AlAs by GGA-PBEsol => atomic volume 23 Å³/atom [expt.: volume = 22.67 Å³/atom (diffraction)]
CuAu-ordered GaAlN2 (space group P-4m2) by PET-OMat-S (machine-learned potential) => atomic volume 11 Å³/atom
TiNi2Sn (space group Fm-3m) by DFT-LDA => atomic volume 13 Å³/atom [expt.: volume = 14.11 Å³/atom (diffraction)]
rhombohedral BaTiO3 (space group R3m), +1.5% uniaxial strain along [0001] by GGA-PBE => atomic volume 14 Å³/atom [expt.: unstrained BaTiO3 (R3m): volume = 12.84 Å³/atom (diffraction)]
rock-salt TaC (space group Fm-3m) by GGA-PBEsol => atomic volume 11 Å³/atom [expt.: volume = 11.04 Å³/atom (diffraction)]
wurtzite ZnO (space group P63mc), +0.75% uniaxial strain along [0001] by WC => atomic volume 12 Å³/atom [expt.: unstrained ZnO (P63mc): volume = 11.90 Å³/atom (293 K, diffraction)]
CsCl-type TiRu, (001) in-plane biaxial strain of +0.5% by PBE+rVV10L => atomic volume 15 Å³/atom [expt.: unstrained TiRu (Pm-3m): volume = 14.42 Å³/atom (diffraction)]
NbWMo2 (space group Fm-3m) by GGA-PBEsol => atomic volume 16 Å³/atom
AlN, at 1.5 gigapascals by GGA-PBE => atomic volume 11 Å³/atom [expt.: AlN (P63mc) at ambient pressure: volume = 10.43 Å³/atom (diffraction)]
OsAl (space group Pm-3m) by DFT-LDA => atomic volume 13 Å³/atom
LiTaO3 (space group P6_322, no. 182) by GGA-PBE => atomic volume 10 Å³/atom [expt.: LiTaO3 (R3c): volume = 10.56 Å³/atom (diffraction)]
layered LiCoO2, (10-10) in-plane biaxial strain of -3% by GGA-PBEsol => atomic volume 8 Å³/atom [expt.: unstrained LiCoO2 (R-3m): volume = 8.04 Å³/atom (298 K, diffraction)]
Na2Te (space group Fm-3m) by GGA-PBE => atomic volume 33 Å³/atom [expt.: volume = 32.60 Å³/atom (diffraction)]
InP, +3% uniaxial strain parallel to [001] by Vashishta (force field) => atomic volume 25 Å³/atom [expt.: unstrained InP (F-43m): volume = 25.41 Å³/atom (diffraction)]
rock-salt NbC by r2SCAN meta-GGA => atomic volume 11 Å³/atom [expt.: volume = 11.16 Å³/atom (diffraction)]
vacancy-ordered double perovskite Cs2TeI6 by SevenNet-0 (machine-learned potential) => atomic volume 49 Å³/atom